Task: estimate the r2SCAN+rVV10 result for a neutral oxygen-site vacancy (V<sub>O</sub>) in O3 Pb2 Rb2 (space group No. 199).
Answer: vacancy-induced change in total magnetic moment 0.00 Bohr magnetons

Q: What does HSE06 give for Ba3 In2 O6 (space group No. 139)?
A: The cell volume per atom is 17.3 Å3/atom.
Experimentally, it has a volume of 17.33 Å³/atom (diffraction).